Calculated properties

- InSb in F-43m, on the lattice of GaSb: r2SCAN compression modulus 103 GPa [experiment: unstrained InSb (zincblende, F-43m): bulk modulus = 47.4 GPa]
- magnesium aluminum nitride Mg3Al2N4 in C2/c: HSE06@PBE theoretical E_g 3.90 eV
- GaAlPSb in Pmm2, +2.25% shear strain between [010] and [001]: PW91 theoretical min. direct gap 0.387 eV
- ScTaO4 (scandium tantalate) in Cmmm: SevenNet-l3i5 (machine-learned potential) (remark: without LO-TO splitting) highest Γ-point phonon frequency 789 cm⁻¹
- alpha-quartz silicon dioxide in P3_121, uniaxial strain ∥ [0001]: +2%: PBEsol cell volume per atom 13.1 Å^3/atom [experiment: unstrained SiO2 (P3221): volume = 12.54 Å³/atom (diffraction)]
- titanium tin platinum sulfide TiSn2PtS8 in P2/m, -2.25% uniaxial deformation along [100], cell otherwise fixed: PBE+D3(BJ) average DOS within approximately ±0.4 eV of the Fermi level 0.160 states/eV per atom, E(ε) − E(0) 5.283 meV per atom, uniaxial stress (tension positive) -3.424 GPa
- V2O3 (vanadium trioxide) in Ia-3: WC highest spin magnetic moment among all atomic sites 1.568 μ_B [experiment: ordered moment = 0.71 μB (cubic bixbyite, for V, 4 K, neutron powder diffraction)]
- tin lead sulfide SnPbS2 in Imma: PBE configurational energy (P4/mmm ordering taken as zero) -0.578 meV per atom
- Ni-Cu-Al compound NiCuAl2 in Imm2: PBEsol d_max from Ni to its first coordination shell 2.793 Å
- scandium gallium aluminum nitride ScGa2AlN4 in P3m1, +3.6% biaxial strain parallel to (0001): PBE theoretical min. direct gap 1.923 eV
- barium manganese iron oxide Ba2MnFeO6 in P4/mmm: PET-OMat-S (machine-learned potential) VRH shear modulus G 74.75 GPa, E_Hill 183.4 GPa, elastic modulus C11 188.4 GPa, elastic modulus C12 69.87 GPa, elastic modulus C13 75.10 GPa, elastic modulus C33 191.6 GPa
- beta-tin(IV) nitride: PBEsol (remark: without LO-TO splitting) highest Γ-point phonon frequency 761 cm⁻¹
- WSiC2 in Pm: PET-OMAD-S (machine-learned potential) E_form 0.32 eV per atom
- Ag2Se in Pn-3m: r2SCAN theoretical min. direct gap 1.716 eV [experiment: Ag2Se (P212121): band gap = 0.15 eV]
- Pb5C3Ge2 in P3m1: LDA (remark: doubtful: it includes the strain energy of another functional's geometry) E_form 1.09 eV per atom
- LiNiO6Cl in P312: RPBE E_form -0.08 eV per atom
- Ruddlesden-Popper Sr2ZrO4 in I4/mmm, (001)-plane biaxial strain: -4.5%, cell clamped out of plane: BLYP m_h* (harmonic average over directions) 1.429 m_0, E(ε) − E(0) 63.73 meV per atom, mean biaxial stress (tension positive) -15.82 GPa
- indium gallium aluminum nitride In4GaAl3N8 in P3m1: PBEsol theoretical min. direct gap 0.539 eV
- titanium niobium nitride Ti5NbN6 in P-3m1, uniaxial strain ∥ [1-100]: +0.75%: SevenNet-0 (machine-learned potential) E(ε) − E(0) 0.426 meV per atom, uniaxial stress (tension positive) 1.820 GPa
- W2GeSiO8 in Pmmm: PBEsol average DOS within approximately ±0.4 eV of the Fermi level 0.325 states/eV per atom
- PbZrO3 (lead zirconium oxide) in Amm2, +1.6% biaxial strain parallel to (001): LAK (remark: doubtful) m_h* (harmonic average over directions) 0.677 m_0
- iridium platinum aluminum arsenide Ir2Pt2AlAs in P4mm: LAK E_form -0.31 eV per atom
- indium gallium phosphide In2GaP3 in P3m1: LDA m_h* (harmonic average over directions) 0.137 m_0
- ordered Hf0.5Zr0.5O2 in Pmmn, -3% biaxial strain parallel to (001): PBEsol E(ε) − E(0) 39.24 meV per atom, mean biaxial stress (tension positive) -19.50 GPa
- Pb2ZrTiO6 in Amm2, +2% uniaxial strain along [100], other dimensions held: LDA m_h* (harmonic average over directions) 0.536 m_0, E(ε) − E(0) 3.730 meV per atom, uniaxial stress (tension positive) 4.716 GPa
- B3N2P in Imm2: revPBE theoretical E_g 0.79 eV
- Zr2Ni3Ge2Si2 in Cmce: PBE lattice parameter a 5.340 Å, unit-cell parameter b 13.90 Å, unit cell dimension c 6.984 Å
- strontium mercury osmium oxide Sr2HgOsO6 in Fm-3m: PBEsol magnetic moment 0.20 Bohr magnetons per atom
- yttrium gallium nitride YGaN2 in P3m1: vdW-DF2 electron effective mass 0.10 m_0
- Sr3MnVO7 in Amm2: PBE+U magnetic moment 0.33 Bohr magnetons per atom
- CuAlS2 in P63/mmc: PBEsol E_form -0.73 eV per atom
- lead strontium zirconium oxide PbSrZr2O6 in P4/mmm, at the lattice parameters of PbSrTi2O6: SCAN (remark: doubtful) m_h* (harmonic average over directions) 0.673 m_0